First-principles data

formula; space group; case; functional; result; experimental value
CrO(OH); Pmn21; -; r2SCAN+rVV10; calculated band gap E_g 2.4 eV; CrO(OH) (phase not stated): optical gap 3.0 eV (n-type inner layer of passive film on Cr, pH 8.5 buffer, photocurrent spectroscopy)
KIrAs; P4/nmm, no. 129; -; optB86b-vdW; E_f -0.4 eV/atom; -
beryllium phosphide (Be3P2); I-42d, no. 122; -; HSE06; calculated E_g^dir 1.40 eV; -
K3CuGe4; P-4m2; -; PBE; "density 3.17 g cm⁻³; formation energy ΔE_cp relative to the most competing phases 45 meV atom⁻¹; energy of cohesion 2.79 eV/atom"; -
Rb2CoI4; P21/m, no. 11; -; PBE; net spin moment 0.0 Bohr magnetons per atom; -
PbPtBr6; P42/m, no. 84; -; HSE06; calculated band gap E_g 2.3 eV; -
MgSn2F6; P21/c, no. 14; -; HSE06; calculated E_g^dir 5.34 eV; -
Cr(SO4)(OH); Cc, no. 9; -; PBE; calculated band gap E_g 1.8 eV; -
AlCrVSe4; Pmc21, no. 26; -; r²SCAN; E_f -0.9 eV/atom; -
CaLaON; P21/c; -; PBE; E_f -2.0 eV/atom; -
pyrochlore cadmium pyrotantalate; -; -; HSE06; net spin moment 0.0 Bohr magnetons per atom; -
TlInBr2; R-3m, no. 166; -; DD-RSH-CAM with spin-orbit coupling; calculated energy by which the lowest direct gap exceeds the band gap with the DD-RSH-CAM functional 0.01 eV; -
LaAsTe; I4/mmm; -; PBE; volume 28 Å3/atom; LaAsTe (Pnma): volume 28.05 Å³/atom (153 K, diffraction)
NpGa6; P4/nbm, no. 125; -; PBE; volume 19 Å3/atom; -
Ba2ScPaO6; Fm-3m, no. 225; -; r²SCAN; "O2 release energy 11.95 eV per molecule; mass loss as O2 in the first decomposition step 11.1 %"; -
NaB2CN; Pbcm, no. 57; -; r²SCAN; "density 2.22 g cm⁻³; formation energy ΔE_cp relative to the most competing phases -11 meV atom⁻¹; energy of cohesion 5.84 eV/atom"; -
Re2Pt; Pnma, no. 62; -; r²SCAN; "density 21.42 g cm⁻³; formation energy ΔE_cp relative to the most competing phases 79 meV atom⁻¹; energy of cohesion 7.09 eV/atom; total density of states (TDOS) at E_F 0.60 per eV per atom"; -
KAl(CO3)2; C2/c, no. 15; -; HSE06; calculated band gap E_g 7.1 eV; -
Rb2MgBeF6; Fm-3m, no. 225; -; r²SCAN; "density 4.39 g cm⁻³; formation energy ΔE_cp relative to the most competing phases 194 meV atom⁻¹; energy of cohesion 4.49 eV/atom"; -
rubidium orthovanadate (Rb3VO4); I-43m, no. 217; -; HSE06; calculated band gap E_g 5.5 eV; -
Ti3Ni3ZnSi2; P-62m, no. 189; -; r²SCAN; "rigidity modulus 70.8 GPa; Young's modulus (Y) 187 GPa"; -
CoHfBr5F; P21, no. 4; -; r2SCAN+U; net spin moment 0.0 Bohr magnetons per atom; -
chromium(II) fluoride (CrF2); P21/c, no. 14; -; r2SCAN+U+rVV10; calculated band gap E_g 1.9 eV; -
TlLuTe2; P63/mmc, no. 194; pair: Lu Tl; PET-MAD, in a cluster expansion on structures that the potential relaxed and DFT didn't; "fraction of antisite defects at 1000 K (ML potential cluster expansion) 0.0 %; ordering energy from an MLIP-based cluster expansion 178 meV atom⁻¹"; -
CsCu2NbSe4; Ama2, no. 40; -; HSE06; calculated E_g^dir 2.45 eV; -
LiCo2Se2; P4mm, no. 99; -; r²SCAN; net spin moment 0.0 Bohr magnetons per atom; -
lanthanum(III) molybdate (La2Mo3O12); C222, no. 21; -; PBE; net spin moment 0.0 Bohr magnetons per atom; -
dicesium disulfide (Cs2S2); Immm, no. 71; -; HSE06; calculated band gap E_g 2.7 eV; -
ZnAl2S4; I-4; -; r2SCAN+rVV10; net spin moment 0.0 Bohr magnetons per atom; -
Sc2Ir5AlB2; P4/mbm, no. 127; compare: elements; LDA; "V_0 (LDA) 12.83 Å3/atom; energy of formation ΔE_f (DFT-LDA) -0.946 eV/atom"; -
K2CuFeF6; I4/mmm, no. 139; -; r2SCAN+U; "density 3.78 g cm⁻³; formation energy ΔE_cp relative to the most competing phases 27 meV atom⁻¹"; -
Mg4Pd3Bi; R-3m, no. 166; -; r²SCAN; net spin moment 0.0 Bohr magnetons per atom; -